Compound	Symmetry	System	Theory	Volume [Å³/atom]	measured
RbAu$_5$	P6/mmm, hexagonal	-	PET-OMat-S (machine-learned potential)	22.8	volume 21.30 Å³/atom (diffraction)
Hf$_3$Nb$_3$Al$_2$C$_4$	P3m1, trigonal	at a pressure of 6 GPa	PBEsol	13.6	-
Na$_2$InPb	F$\bar{4}$3m, cubic	-	PBEsol	26.8	-
rock-salt ZnO	Fm-3m	+1% biaxial strain in the (001) plane	PBE	10.2	unstrained ZnO (P63mc): volume 11.80 Å³/atom (diffraction)
ThPt$_2$Ge$_2$	P4/nmm, tetragonal	biaxial ε$_∥$ = +2%, (001) plane	r2SCAN	19.4	-
B1 TaC	-	-	PW91	11.3	volume 11.04 Å³/atom (diffraction)
luzonite-type Ga$_3$InP$_4$	-	-	PBEsol	21.4	-
Zn3S2Se	P63mc	-	PBEsol	20.3	-
HfSi$_5$N$_8$	I$\bar{4}$, tetragonal	-	LDA	10.3	-
CdHg$_3$Te$_4$	P$\bar{4}$3m, cubic	-	PET-MAD-S 1.6 (machine-learned potential)	35.5	-
B1 LuN	-	-	r2SCAN+D4	13.1	volume 13.53 Å³/atom (diffraction)
AuAgSn$_8$	C222, orthorhombic	-	PBEsol	24.9	-
In$_7$GaTeSe$_7$	P3m1, trigonal	-	PET-MAD-S 1.6+D3(BJ) (machine-learned potential)	29.3	-
TlAuNAs	R3m	at 3 GPa	PBEsol	19.5	-
InGaSe$_2$	P3m1, trigonal	under uniaxial strain of -1.5% in the [11$\bar{2}$0] direction	rev-vdW-DF2	27.1	-
cubic ZnSe	-	biaxial ε$_∥$ = +3.6%, (001) plane	PBEsol	23.0	unstrained ZnSe (F-43m): volume 22.55 Å³/atom (diffraction)
Ge$_3$SiO$_8$	C2/m, monoclinic	-	MACE-MPA-0+D3(BJ) (machine-learned potential)	9.1	-
BiSbO$_4$	Pnna, orthorhombic	at a pressure of 5 GPa	PBEsol	13.0	BiSbO4 (C2/c) at ambient pressure: volume 12.86 Å³/atom (293 K, diffraction)
Sn$_3$SiO$_8$	R$\bar{3}$, rhombohedral	biaxial ε$_∥$ = -0.5%, (0001) plane	optB88-vdW	10.6	-
Hg$_{11}$Ga$_4$P$_4$Cl$_{16}$	C2/m, monoclinic	under uniaxial strain of -2% in the [001] direction	PET-OMAD-S (machine-learned potential)	29.5	unstrained Hg11Ga4P4Cl16 (C2/m): volume 29.07 Å³/atom (293 K, diffraction)
YPd2B2C	I4/mmm	-	PW91	12.9	-
PtPdSi	F$\bar{4}$3m, cubic	biaxial ε$_∥$ = +3%, (001) plane	BLYP	17.1	-
GePbC$_2$	P$\bar{6}$m2, hexagonal	-	LDA	16.9	-
CaPbTi$_2$O$_6$	P4/mmm, tetragonal	at a pressure of 4 GPa	PBE	11.8	-